DFT results

BaAg<sub>10</sub>Ga<sub>2</sub> [Fmmm, No. 69]; r²SCAN; product of resistivity and electron mean free path along the least favourable axis 22.5 ×10⁻¹⁶ Ω m²
Ca<sub>3</sub>Pd<sub>2</sub>P<sub>3</sub> [Cmcm, No. 63]; r²SCAN; product of resistivity and electron mean free path along the least favourable axis 63.0 ×10⁻¹⁶ Ω m²
C<sub>8</sub>H<sub>16</sub>HgN<sub>6</sub>S<sub>2</sub> [C2/c, No. 15]; r2SCAN+rVV10; average Hg Bader charge 0.74 e; average C Bader charge 0.63 e; average N Bader charge -1.32 e; average H Bader charge 0.16 e; average S Bader charge -0.19 e
NaIn<sub>2</sub>WF<sub>8</sub> [C2/m, No. 12]; r2SCAN+U; In 5s electron count per atom (filled states) 1.2; VBM-referenced center of mass of the occupied In 5s partial DOS -3.54 eV; In 5p electron count per atom (filled states) 0.7; VBM-referenced center of mass of the occupied In 5p partial DOS -4.75 eV; W 5d electron count per atom (filled states) 3.3; VBM-referenced center of mass of the occupied W 5d partial DOS -5.38 eV
HfBe [Cmcm, No. 63]; r²SCAN; shear modulus of elasticity 76.2 GPa; modulus of elasticity in tension 189 GPa; Poisson ratio (ν) 0.24; density ρ 10 g/cc; bulk modulus (K) 122 GPa; elastic anisotropy (universal index) 0.55
AgPdInF<sub>6</sub> [P4<sub>2</sub>nm, No. 102]; r²SCAN; average Ag Bader charge 0.83 e; average Pd Bader charge 1.35 e; average In Bader charge 2.20 e; average F Bader charge -0.73 e
Mn<sub>2</sub>FeRh [I-4m2, No. 119]; r²SCAN; Mn 3d electron count per atom (filled states) 5.6; E<sub>F</sub>-referenced center of mass of the occupied Mn 3d partial DOS -3.16 eV; Fe 3d electron count per atom (filled states) 6.6; E<sub>F</sub>-referenced center of mass of the occupied Fe 3d partial DOS -3.12 eV; Rh 4d electron count per atom (filled states) 8.5; E<sub>F</sub>-referenced center of mass of the occupied Rh 4d partial DOS -2.87 eV
SrHf<sub>2</sub>N<sub>3</sub> [Immm, No. 71]; r²SCAN; D(E<sub>F</sub>) with spin-orbit interaction 0.28 per eV per atom
Li<sub>2</sub>MnCl<sub>4</sub> [Imma, No. 74]; r2SCAN+U; ΔE<sub>f</sub> -1.9 eV per atom
C<sub>28</sub>H<sub>18</sub>Cl<sub>6</sub> [P-1, No. 2]; r2SCAN+rVV10; average electron effective mass 4.30 m₀
CsCuZrSeS<sub>2</sub> [Cmcm, No. 63]; r2SCAN+rVV10; m<sub>e</sub>* (DOS) 2.4 m₀; conduction-band effective DOS at 300 K 9.2e+19 per cm³; energy separation to the next conduction band 0.00 eV; valence-band hole effective mass 0.54 m₀; valence band DOS mass 1.1 m₀; effective density of states in the valence band at 300 K 2.9e+19 per cm³
LiAlS<sub>3</sub>O<sub>6</sub>Cl<sub>4</sub> [Pnma, No. 62]; r2SCAN+rVV10; average Li Bader charge 0.93 e; average Al Bader charge 2.46 e; average S Bader charge 2.49 e; average Cl Bader charge -0.80 e; average O Bader charge -1.28 e
Sc<sub>5</sub>InGa<sub>2</sub> [I4/mcm, No. 140]; r²SCAN; absolute value of the nuclear quadrupole coupling constant of gallium 18.6 MHz; maximum gallium nuclear quadrupole resonance (NQR) frequency 9.66 MHz
MnNi<sub>6</sub>Pt<sub>12</sub> [R-3, No. 148]; r²SCAN; plasma frequency 3.34 eV; rms band velocity at the Fermi level 2.52 ×10⁵ m/s; ρ<sub>0λ</sub> product 14.7 ×10⁻¹⁶ Ω m²; ħω_p,min 3.17 eV; max. plasma freq. 3.65 eV; ρ<sub>0λ</sub> along the best axis 13.2 ×10⁻¹⁶ Ω m²
La<sub>4</sub>CuAl [P2<sub>1</sub>/m, No. 11]; r²SCAN; absorptive part of the interband relative permittivity at 3 eV 9.6; absorptive part of the interband relative permittivity at 5 eV 4.8
Ni<sub>3</sub>MoO<sub>4</sub>(TeO<sub>3</sub>)<sub>2</sub> [P2<sub>1</sub>2<sub>1</sub>2<sub>1</sub>, No. 19]; r2SCAN+U; average volume per atom 14 Å^3/atom [expt.: volume = 13.81 Å³/atom (293 K, diffraction)]